Simulation summary

compound, symmetry, system, functional, result, lab value
tetragonal Na2Pt2O3, P41212, -, HSE06 hybrid DFT, computed minimum direct energy gap 2.63 eV, -
monoclinic Li3NpO5, C2/m, -, HSE06 hybrid DFT, computed minimum direct energy gap 2.89 eV, -
trigonal Ba2TeCl2, P-3m1, -, HSE06 hybrid DFT, computed minimum direct energy gap 4.02 eV, -
orthorhombic AlSbO4, P21212, -, r2SCAN+rVV10, incompressibility 227 GPa, -
monoclinic K4Na5Lu9O18, C2/m, -, r2SCAN meta-GGA, D_calc 6.95 g/cm^3; energy above the convex hull of competing phases 19 meV per atom; crystal binding energy relative to isolated atoms 5.74 eV per atom, -
Al24Ga24N48:Sn, -, -, HSE (32% exact exchange) with Kumagai-Oba charge correction, depth of E(+/−) 0.251 eV; effective correlation energy U_eff -0.148 eV; optical ionization energy E_opt 1.70 eV, -
"NV⁻ center in diamond with two Si atoms at side sites under (+1, +0.5, 0)% strain", -, -, "Our DFT code (PBE, 216 sites)", fine-structure parameter D 2426 MHz; transverse anisotropy parameter E 310 MHz; ¹³C hyperfine dipole–dipole term b at the C1 position 22.5 MHz, -
InOF, Fddd, -, HSE06 hybrid DFT, computed band-gap energy 3.18 eV, -
brannerite-type ZnV2O6, C2/m, -, r2SCAN meta-GGA, magnetization M 0.00 Bohr magnetons per atom, -
tetragonal TlInSe2, I4/mcm, -, HSE06+D3, computed minimum direct energy gap 0.93 eV; D_calc 7.46 g/cm^3; energy above the convex hull of competing phases -48 meV per atom, "smallest direct gap 1.36 eV (TlSe type, single crystal, forbidden direct transition, extrapolated to zero pressure, optical absorption), density 7.18 g/cm³ (tetragonal, single crystal, 293 K)"
hexagonal BaRu3Si2, P6/mmm, -, r2SCAN meta-GGA, D_calc 7.89 g/cm^3; energy above the convex hull of competing phases 166 meV per atom; crystal binding energy relative to isolated atoms 5.47 eV per atom; density of states at the Fermi level 0.53 per eV per atom, -
cubic IrGa, P213, -, r2SCAN meta-GGA, cell volume per atom 14.3 Å³ per atom, IrGa (Pm-3m): volume 13.55 Å³/atom (diffraction)
PbFCl-type SrIF, -, -, "PBEsol ΔSCF, scaled to measurement", energy of the first 4f→5d absorption band of Ce³⁺ 3.75 eV; emission energy Eem of the 5d → 4f transition of Ce³⁺ 3.61 eV, -
tetragonal BaHfN2, P4/nmm, interstitial H atom (H_i), "r2SCAN, against HSE06's band edges", "donor energy level below the bottom of the conduction band 0.34 eV; acceptor level above the VBM 1.95 eV; trap depth of the deepest defect level, relative to the nearest band edge 0.34 eV", -
rhombohedral KAc4As2Te3, R-3m, -, r2SCAN meta-GGA, D_calc 6.60 g/cm^3; energy above the convex hull of competing phases 19 meV per atom; crystal binding energy relative to isolated atoms 4.54 eV per atom; density of states at the Fermi level 0.28 per eV per atom, -
"Au on Pd(100) at +2% strain, at 330 K and 0.3 ML/s", -, -, VASP (PBE), E_diff (terrace) 0.644 eV; downward interlayer diffusion barrier 0.518 eV; log₁₀ of the island density N in cm⁻² 13.02; fraction of the seed layer still exposed at 1 ML 5.57 %; fraction of atoms that exchange places with seed atoms 0.1 %, -
tetragonal PtHg, P4/mmm, -, DFT (PBE), magnetization M 0.00 Bohr magnetons per atom, -
hexagonal BN, P63/mmc, (0001)-oriented surface, "HSE06, with the vacuum from r2SCAN+rVV10", HSE06 depth of the valence band maximum below the vacuum level 6.21 eV; electron affinity χ of the lowest-energy surface calculated with HSE06 1.35 eV, "BN (cubic, F-43m): electron affinity -0.3 eV"
cubic YPt3S4, Pm-3n, -, r2SCAN+rVV10, D_calc 9.16 g/cm^3; energy above the convex hull of competing phases 82 meV per atom; crystal binding energy relative to isolated atoms 5.38 eV per atom; density of states at the Fermi level 0.43 per eV per atom, -
delta-AuSn, -, (10-10)-oriented surface, DFT (PBE), vacuum work function 4.15 eV, -
trigonal KNa3Th2P4, P-3m1, -, HSE06 hybrid DFT, computed minimum direct energy gap 2.27 eV, -
cubic IrPtBe2, Fm-3m, interstitial H atom (H_i), r2SCAN meta-GGA, binding energy Eb of one inserted H atom -0.91 eV; relaxation volume of one H interstitial 3.3 Å³; H-induced change in net cell magnetic moment (one atom added) 0.00 Bohr magnetons, -
trigonal ZrCu2P2, P-3m1, (01-11)-oriented surface, "learned potential, on a structure that it relaxed and DFT didn't", "H adsorption energy from a machine-learned potential (structure relaxed with the same potential) 0.71 eV; CH3 adsorption energy from relaxation with a machine-learned potential 1.24 eV; ΔE_ads(H) − ΔE_ads(CH3) (MLIP energies, MLIP-relaxed geometry) -0.52 eV", -
rhombohedral MgAl2Se2S2, R-3m, -, r2SCAN meta-GGA, electronic contribution to the dielectric constant from r2SCAN 6.08, -
NbSBr, Imm2, -, HSE06 hybrid DFT, computed band-gap energy 0.90 eV, -
rhombohedral B6P, R-3m, -, r2SCAN+rVV10, D_calc 2.61 g/cm^3; energy above the convex hull of competing phases -184 meV per atom; crystal binding energy relative to isolated atoms 6.23 eV per atom, "density 2.597 g/cm³ (boron carbide type, 300 K, X-ray)"
B(C(F)(F)C(F)(F)F)FCl (reaction temp. 150 deg C), -, -, "PySCF (B3LYP, small basis)", transition-state energy on oxide 0.14 eV; surface reaction energy on oxide -0.58 eV; log₁₀ of the oxide selectivity S_oxide -2.97, -
cubic YPt, Pm-3m, -, r2SCAN+rVV10, cell volume per atom 20.9 Å³ per atom, -
tetragonal ScNbO4, P-421m, -, r2SCAN meta-GGA, cell volume per atom 11.9 Å³ per atom, -
KNaMoO4, Pnma, -, r2SCAN meta-GGA, cell volume per atom 18.2 Å³ per atom, -
PrGaSi, I41md, (110) surface, r2SCAN meta-GGA, vacuum work function 3.64 eV, -
trigonal La2GeI2, P3m1, -, r2SCAN+rVV10, energy above the convex hull of competing phases 41 meV per atom, -